Simulation summary

Calculations on a (010)-oriented Sc₃Se surface (#63) with r²SCAN yield a surface energy of 0.92 J/m².

With r2SCAN with the gap of HSE06, with independent particles, we obtain for BaLaGaO4 (P212121) (gap: HSE06, wavelength: 208, period: 108, width: 32, height: 162) a film's refractive index n at 208 nm of 2.55 and a film's extinction coefficient k at 208 nm of 0.07.

Calculations on a (0001)-oriented BaSb₂O₆ surface (#162) with r2SCAN+rVV10 (remark: may be polar) yield a surface energy of 2.22 J/m².

With r2SCAN+rVV10, an upper bound, we obtain for K2TlGdI6 (R3) a depth of the polar well of 37.8 meV per atom and a barrier to reversing the polarisation of 67.8 meV per atom.

Calculations on Hf₂Pd₃Hg (#99) with the Boltzmann equation for a metal (r2SCAN, scaled by Ziman's formula, with PBEsol's spin-orbit correction) yield a phonon-limited resistivity at 77 K by Ziman's formula in r2SCAN, with any correction for spin-orbit coupling of 4.10 μΩ cm.

With G₀W₀@PBEsol, we obtain for Fe₂Co₂Al (#166) a lifetime of electrons at 2 eV by G0W0 from PBEsol of 3.1 fs, an inelastic mean free path of electrons at 2 eV by G0W0 from PBEsol of 2.2 nm, an inelastic mean free path of electrons at 5 eV by G0W0 from PBEsol of 1.1 nm, a lifetime of holes at 2 eV by G0W0 from PBEsol of 3.9 fs, an inelastic mean free path of holes at 2 eV by G0W0 from PBEsol of 0.5 nm and a ratio of majority to minority electrons' paths at 2 eV by G0W0 from PBEsol of 8.5.

Calculations on Ag₄W₅O₁₇ (#2) with HSE06 yield a volume of 14.5 Å³ per atom.

Calculations on Zn2TeSe (R3m) with G₀W₀@r2SCAN (with r2SCAN's spin-orbit coupling added) yield a calculated least direct gap by G0W0 with spin-orbit coupling of 1.58 eV and a calculated excess of the least direct gap over the band gap by G0W0 with spin-orbit coupling of 0.00 eV.

Calculations on Nb2Fe3Ir (P63/mmc) with r²SCAN yield a largest atomic moment of 2.71 μB, a magnetisation of 0.00 T, a size of the spin polarisation at Fermi level of 0.00 % and a lead of parallel spins over the best other order of -64 meV per magnetic atom.

Calculations on SrCdSnSe₄ (#40) with r2SCAN+rVV10 yield a net moment of 0.00 μB per atom.

With r²SCAN, we obtain for Ti₂MoCu (#225) a net moment of 0.00 μB per atom.

Calculations on CsGdS4 (P4/nbm) with r²SCAN yield a density of 4.43 g/cm³, an energy above competing phases of 10 meV/atom and a cohesive energy of 4.17 eV/atom.

Calculations on Fe₆Ga₅ (#12) with phonons alone in PBEsol, with the spins held in order, at 300 K yield a phonon-limited mean free path of electrons at 300 K of 4.8 nm and a phonon-limited resistivity at 300 K of 78.39 μΩ cm.

Calculations on MgAuGa (#189) with r2SCAN+rVV10 yield a volume of 17.4 Å³ per atom. In the lab, MgAuGa (P-62m) shows a volume of 17.62 Å³/atom (296 K, diffraction).

Calculations on PrScS3 (Pnma) with r2SCAN+rVV10 yield a volume of 22.3 Å³ per atom.

Calculations on wurtzite LaN with Boltzmann equation in r2SCAN+rVV10 yield a share of the lattice thermal conductivity that is tunnelling between modes at 300 K by the Boltzmann equation in r2SCAN of 0.35 %, a ratio of the best direction's lattice thermal conductivity to the worst's at 300 K by the Boltzmann equation in r2SCAN of 1.45, a lattice thermal conductivity in its worst direction at 300 K by the Boltzmann equation in r2SCAN of 22.86 W/(m K), a mean width of the phonons, as a share of their frequency, at 300 K by the Boltzmann equation in r2SCAN of 1.56 %, a mean lattice thermal conductivity at 300 K by the Boltzmann equation in r2SCAN of 26.32 W/(m K) and a mean lattice thermal conductivity in r2SCAN with dispersion forces at 300 K in grains of 20 nm of 7.55 W/(m K).